Calculated properties

When Al<sub>2</sub>MgO<sub>6</sub>Sn in #146 is calculated with r2SCAN, the direction-averaged hole mass m<sub>h</sub> (harmonic mean) is 1.808 m0.

We ran PBEsol on FeNiPt in #107 (+0.8% biaxial strain in the (110) plane) and found that its average volume per atom is 12.5 Å³ per atom.

We ran TM on moganite (SiO2) in C2/c (-1.5% biaxial strain in the (100) plane) and found that its E<sub>strain</sub> is 1.752 meV atom⁻¹ and its mean in-plane stress (negative in compression) is -1.191 GPa.

When AgBTe2 in C2/m is calculated with PBEsol, the Debye temperature Θ<sub>D</sub> from the average sound velocity is 197.4 K.

We ran PET-OMAD-S (machine-learned potential) on Al<sub>2</sub>SSe<sub>3</sub>Tl<sub>2</sub> in #156 and found that its elastic constant C<sub>44</sub> is 25.06 GPa, its Poisson's ratio ν<sub>H</sub> in the Hill approximation is 0.289, its speed of sound (longitudinal, polycrystalline) is 3.660 km s⁻¹, its transverse sound velocity v<sub>t</sub> of the polycrystalline aggregate is 1.994 km s⁻¹ and its Debye temperature Θ<sub>D</sub> from the average sound velocity is 235.3 K.

When Ca<sub>2</sub>MgNSb in #123 is calculated with PBEsol, the formation energy from the elements is -1.03 eV atom⁻¹.

We ran PET-MAD-S 1.6 (machine-learned potential) on AuCaCu<sub>4</sub> in #216 and found that its formation energy from the elements is -0.22 eV atom⁻¹.

We ran r2SCAN on Ag<sub>4</sub>AuCa in #160 and found that its formation energy from the elements is -0.25 eV atom⁻¹.

We ran PET-OMAD-S (machine-learned potential) on AlAs<sub>5</sub>Ga<sub>3</sub>In in #160 and found that its elastic constant C<sub>44</sub> is 28.64 GPa, its Poisson's ratio ν<sub>H</sub> in the Hill approximation is 0.273, its empirical Vickers hardness estimate is 4.938 GPa, its speed of sound (longitudinal, polycrystalline) is 4.556 km s⁻¹, its transverse sound velocity v<sub>t</sub> of the polycrystalline aggregate is 2.545 km s⁻¹ and its Debye temperature Θ<sub>D</sub> from the average sound velocity is 293.0 K.

We ran HSE06 on cubic cadmium telluride (+2% biaxial strain in the (110) plane) and found that its calculated minimum direct energy gap is 1.309 eV. In experiments on unstrained CdTe (zinc blende, F-43m), the band gap is 1.5 eV.

When AlGe<sub>2</sub>InLa in #156 (on the lattice of SrInAlGe2) is calculated with PBEsol (remark: doubtful), the bare in-plane plasma frequency ω<sub>p</sub>,ab is 4.489 eV.

We ran vdW-DF2 on titanium dioxide in #164 and found that its average volume per atom is 12.5 Å³ per atom. Experiment gives TiO2 (P42/mnm) a volume of 10.41 Å³/atom (diffraction).